Q: What does r2SCAN+U+rVV10 give for Mn2FeCl6 in P21212?
A: The volume is 21.6 Å³/atom.

Task: estimate the r²SCAN result for CsICl₂ in R3̄m.
Answer: bulk modulus 12 GPa

Q: What does r²SCAN give for zircon-type CrLuO₄?
A: The volume is 12.6 Å³/atom.
As measured, it has a volume of 12.71 Å³/atom (diffraction).

Q: What does r²SCAN give for the Ti-Nb-Ni compound TiNbNi₆ in P6₃/mmc?
A: The volume is 11.8 Å³/atom.

Task: estimate the GGA-PBE result for ZrTiCu in Cmcm.
Answer: density 6.47 g/cm³, energy above competing phases 55 meV/atom, cohesive energy 5.08 eV/atom and states at Fermi level 1.46 per eV per atom

Task: estimate the r2SCAN+rVV10 result for KC₉ (potassium carbide) in R3̄m.
Answer: volume 12.4 Å³/atom

Q: What does r2SCAN+rVV10 give for NaLaSb₂ (sodium lanthanum antimonide) in P6₃/mmc?
A: The density is 5.14 g/cm³, the cohesive energy is 3.59 eV/atom and the states at Fermi level is 0.119 per eV per atom.

Q: What does r²SCAN give for Mg₂Cu₂ZnSi (magnesium copper zinc silicide) in C2/m?
A: The formation energy is -0.17 eV/atom.

Task: estimate the r²SCAN result for RaOs₂O₆ (radium osmium oxide) in Cmcm.
Answer: formation energy -1.63 eV/atom

Q: What does PBE+D3 give for C₆H₃N₂Br₅ in P1?
A: The formation energy is 0.21 eV/atom.

Q: What does r²SCAN give for KV₂O₅ (potassium vanadium oxide) in Cc?
A: The volume is 15.8 Å³/atom.

Q: What does HSE give for CuSbCl in P3̄m1?
A: The calculated least direct gap is 1.73 eV.

Task: estimate the r²SCAN result for PdGeSe in Pca2₁.
Answer: magnetic moment 0.00 μB/atom

Q: What does self-consistent phonons (a learned potential corrected by r2SCAN, on DFT's structure as the potential relaxed it when warm) give for TlAlF₆ (thallium aluminum fluoride) in P4₁22 (temperature: 300)?
A: The lowest static frequency in the superlattice at 300 K by SCPH in a potential corrected to r2SCAN is 20 cm⁻¹, the static frequency of the softest mode that doubles the cell at 300 K by SCPH in a potential corrected to r2SCAN is 20 cm⁻¹, the static frequency of the lowest optical mode at Γ at 300 K by SCPH in a potential corrected to r2SCAN is 21 cm⁻¹, the anharmonicity σ, with zero-point motion, at 300 K by SCPH in a potential corrected to r2SCAN is 0.28, the volume at 300 K by SCPH in a potential corrected to r2SCAN is 18.79 Å³ per atom and the vibrational free energy at 300 K by SCPH in a potential corrected to r2SCAN is 18.0 meV per atom.

Task: estimate the r²SCAN result for the Gd-Sn compound Gd₂Sn in P6₃/mmc.
Answer: density 8.46 g/cm³, energy above competing phases 1 meV/atom, cohesive energy 4.52 eV/atom and states at Fermi level 0.17 per eV per atom

Task: estimate the GGA-PBE result for Rb3IrO4 in Pmn21.
Answer: volume 22.2 Å³/atom

Q: What does PBEsol+DMFT at 600 K give for Co2SiO4 in I-42d (double counting: following, kelvin: 600)?
A: The magnetic ions' share of the states at the poorer edge of the gap by DMFT, taken as 0 if there is no gap or a wide band sets it is 0.0 % and the mean lasting moment of the Co atoms by DMFT is 2.9 μB.

Task: estimate the r2SCAN+D4 result for Cl₂·H₂O in P2₁.
Answer: volume 16.7 Å³/atom

Task: estimate the r2SCAN+rVV10 result for CsMnAs (cesium manganese arsenide) in P4/nmm.
Answer: magnetic moment 0.00 μB/atom

Task: estimate the r2SCAN+rVV10 result for ZrWI₇ (zirconium tungsten iodide) in Cm.
Answer: volume 39.3 Å³/atom

Q: What does r²SCAN give for Rb2BaHfO4 in P2/c?
A: The formation energy is -2.68 eV/atom.

Q: What does r2SCAN+U give for CoFe₂CrO₆ (cobalt iron chromium oxide) in R3?
A: The density is 5.46 g/cm³.

Q: What does r2SCAN+rVV10 give for the Ca-In-Pb compound CaIn₂Pb₂ in Cmmm?
A: The magnetic moment is 0.00 μB/atom.

Task: estimate the r2SCAN+U result for Fe₂V₄O₁₃ (iron vanadium oxide) in C2.
Answer: volume 22.9 Å³/atom
In experiments on Fe2V4O13 (P21/c), the volume is 14.63 Å³/atom (153 K, diffraction).